Li3PS4 in I-42m by r2SCAN => E_form -1.07 eV per atom
rhombohedral VY₃O₆ in R3̄ by r2SCAN+U => theoretical minimum direct band gap 1.57 eV, theoretical energy gap including spin-orbit interaction 1.55 eV
cubic Mo₃Nb in Fm3̄m by r2SCAN => ρ(300 K) for 8 nm × 8 nm wire (r2SCAN, SOC-corrected where applicable) 15.8 uOhm cm, electron transport relaxation time τtr at 300 K (Drude model, r2SCAN, incl. any SOC correction) 14.3 fs, phonon contribution to the electrical resistivity at 77 K (Ziman formula) 0.59 uOhm cm, plasma frequency ωp (r²SCAN, with any spin-orbit correction) 7.75 eV, temperature coefficient of the phonon-limited resistivity at 300 K (r2SCAN, with any spin-orbit correction) 0.384 % per K, resistivity along the most resistive direction divided by that along the least resistive (r²SCAN, any spin-orbit correction included) 1.00
tetragonal InAu₆Li₂ in P4₂/mnm by r2SCAN => mean atomic volume 17.0 Å3/atom
grossular (Al₂Ca₃Si₃O₁₂) by HSE06, on the structure from r2SCAN => ion-clamped dielectric constant from the HSE06 hybrid functional 2.98
B1 quicklime, start: r²SCAN by G₀W₀@r2SCAN => smallest direct quasiparticle gap from G0W0 on top of r2SCAN 6.90 eV, offset of the smallest direct gap above the band gap in G0W0 starting from r2SCAN 0.45 eV [experimental value: smallest direct gap 7.08 eV (assigned to Γ though others put the least direct gap at X, at an unstated temperature)]
trigonal GaGdCl in P3̄m1 by r2SCAN+rVV10 => compression modulus 37 GPa
corundum-type thallic oxide by r2SCAN (remark: without scattering by electrons) => BTE-calculated LTC along the a axis at 300 K using r2SCAN 7.02 W m-1 K-1, lattice thermal conductivity along the b axis at 300 K (BTE, r2SCAN) 7.02 W m-1 K-1, c-axis phonon thermal conductivity κph at T = 300 K (Boltzmann transport equation, r²SCAN meta-GGA) 6.08 W m-1 K-1, average lattice thermal conductivity κL at 300 K without isotope scattering (Boltzmann transport equation, r2SCAN) 6.72 W m-1 K-1, r2SCAN-BTE phonon thermal conductivity at 300 K, maximised over all directions 7.02 W m-1 K-1